Within r²SCAN, WNbS₂Se₂ (space group Amm2) is found to have a calculated band gap of 0.00 eV.
Within HSE06, ordered RbCd₀.₅Zn₀.₅Bi (space group P6̄m2) (cell parameters taken from Rb₂CdZnSb₂) is found to have a calculated band gap of 0.00 eV.
barium calcium lead sulfide (Ba₂CaPbS₄) (space group P2/m) was studied in optPBE-vdW, where its calculated band gap equals 2.19 eV.
ordered In₀.₅Al₀.₅N (space group P4̄m2) (at 6 GPa) was studied in LDA, where its calculated band gap equals 1.36 eV. In the lab, In0.5Al0.5N (alloy, wurtzite, P63mc) shows an optical gap of 2.56 eV (film, sputtered on sapphire, degenerate n-type 10^20-10^21 cm-3, Burstein-Moss shifted).
Within PBEsol, ZnBeSi₂As₄ (space group I4̄) is found to have a calculated band gap of 1.01 eV.
tantalum antimonide (TaSb₂) (space group I4/mmm) (cell parameters taken from HfSb₂) was studied in HSE06, where its calculated band gap equals 0.00 eV. Experiment gives unstrained TaSb2 (C2/m) a band gap of 0 eV (a metal, no gap).
Within HSE06+D3(BJ), zirconium tin platinum selenide (ZrSnPt₃Se₁₀) (space group P3m1) (at 6 GPa) is found to have a calculated band gap of 0.00 eV.
zinc-blende CdS (space group F4̄3m) was studied in rVV10, where its calculated band gap equals 0.77 eV. In the lab, CdS (F-43m) shows a band gap of 2.42 eV (sphalerite, 298 K).
KSr4 (space group R-3m) was studied in HSE06, where its calculated band gap equals 0.00 eV.
calcium hafnium oxide (Ca₆HfO₈) (space group Fm3̄m) was studied in r2SCAN+D3(BJ), where its calculated band gap equals 4.70 eV.
TaFeNi2 (space group I4/mmm) was studied in BEEF-vdW, where its calculated band gap equals 0.00 eV.
YLu3Zr2P6 (space group Amm2) was studied in r2SCAN+SOC, where its calculated band gap equals 0.00 eV.
Within LDA, TaW3Ru2 (space group Cmm2) is found to have a calculated band gap of 0.00 eV.
Within vdW-DF2, ordered SrSnAs₀.₅P₀.₅ (space group Pm) is found to have a calculated band gap of 0.00 eV.
Within r²SCAN, hafnium rhodium phosphide (HfRhP) (space group P6̄2m) (cell parameters taken from TaRhP) is found to have a calculated band gap of 0.00 eV.
Within GW (G₀W₀@PBE), K₂Sn₂Se₅O (space group P1) is found to have a calculated band gap of 2.48 eV.
Within DD-RSH-CAM, ordered Cs₁.₂₅K₀.₇₅S₀.₅Se₀.₅ (space group Cm) (ε_[100] = -2.4%, uniaxial) is found to have a calculated band gap of 4.01 eV.
Within HSE06, the Mg-Y-Cu-Ni compound Mg₃Y₆Cu₂Ni (space group Cmmm) (+1% equibiaxial strain in (010), other strain components zero) is found to have a calculated band gap of 0.00 eV.
Within revPBE0, indium gallium aluminum phosphide (InGaAl₄P₆) (space group P3m1) (-2% (0001) biaxial strain) is found to have a calculated band gap of 2.26 eV.
ordered In₀.₂₅Ga₀.₅Al₀.₂₅Sb (space group I4̄) (under uniaxial strain of +3% in the [110] direction, other dimensions fixed) was studied in HSE06, where its calculated band gap equals 0.66 eV.
Within LDA, TaSi2C3 (space group P3m1) is found to have a calculated band gap of 0.00 eV.
CaRh3Ga2 (space group P6/mmm) (on the lattice of LaRh3Ga2) was studied in r2SCAN+SOC, where its calculated band gap equals 0.00 eV.
Within LDA, AlBN2 (space group P-4m2) is found to have a calculated band gap of 2.96 eV.
Within PBEsol+SOC, IrPtAl2 (space group Fm-3m) is found to have a calculated band gap of 0.00 eV.